| crystal | system | theory | V/N [A^3/atom] | observed |
|---|---|---|---|---|
| sinoite (disilicon dinitride oxide) | -2.4% [010] uniaxial strain | GGA-PBE | 12.0 | unstrained Si2N2O (Cmc21): volume = 11.81 Å³/atom (diffraction) |